DFT results

Calculations on SnSi3 in P-4m2 (+2% biaxial strain in the (110) plane) with SevenNet-0 (machine-learned potential) yield an average volume per atom of 23.7 A^3/atom.
Calculations on Li₂CuGaAs₂ in R3m, #160 (at 10 GPa) with PET-OMat-S (machine-learned potential) yield an average volume per atom of 15.2 A^3/atom.
Experimentally, ZnS (P63mc) has a volume of 19.71 Å³/atom (8-layer polytype, diffraction). With PBEsol+D3(BJ), we obtain for 8H-ZnS in P63mc an average volume per atom of 18.7 A^3/atom.
Calculations on AuNiSn2 in P-6m2 (-2.4% biaxial strain in the (0001) plane) with AM05 yield an average volume per atom of 19.1 A^3/atom.